Compound  Symmetry  observed  Theory  Cell volume per atom [Å^3/atom]
silver difluoride  #61  volume = 13.59 Å³/atom (diffraction)  DFT-PBE  15
TiPtSe₄  #10  -  HSE06+D3  20
IrHf₂Ge  #11  -  DFT-r2SCAN  19
calcia  -  volume = 13.92 Å³/atom (300 K, diffraction)  r2SCAN+rVV10  14
FeO(OH)  I41md  FeO(OH) (Cmc21): volume = 9.31 Å³/atom (diffraction)  DFT-r2SCAN  10
WMnF₅  #8  -  r2SCAN+U  14
TiCaH₃  #221  -  DFT-PBE  11
PtPb₂O₄  #55  volume = 16.30 Å³/atom (diffraction)  DFT-r2SCAN  17
Cr₃KS₅  #11  -  DFT-PBE  19
EuZrSe3  Pnma  volume = 24.99 Å³/atom (diffraction)  DFT-r2SCAN  25
bismuth tetroxide  #15  volume = 13.98 Å³/atom (diffraction)  vdW-DF-cx  14
Rh₄FeLa  #65  -  DFT-PBE  17
hexagonal manganese monoarsenide  -  MnAs (Pnma): volume = 16.73 Å³/atom (diffraction)  DFT-r2SCAN  17
Cs2VCl6  I4/mmm  -  r2SCAN+rVV10  29
TiNaF₄  #60  volume = 13.21 Å³/atom (diffraction)  DFT-r2SCAN  13
CuCaSi  #194  -  DFT-r2SCAN  20
Ir₃TmB₂  #191  -  DFT-PBE  13
BePt₂Li  #225  -  DFT-r2SCAN  12
Re₃W₃Si₂N₆  #156  -  DFT-r2SCAN  11
hexagonal barium cobaltate  -  BaCoO3 (P-6m2): volume = 13.11 Å³/atom (diffraction)  DFT-r2SCAN  13
Bi₅Ca₄Na₇  #82  -  DFT-r2SCAN  33
AlP  Pbca  -  r2SCANh  21
trichromium tetroxide  #141  -  r2SCAN+U  10
Ti2Cu3  P4/nmm  volume = 13.67 Å³/atom (diffraction)  DFT-r2SCAN  14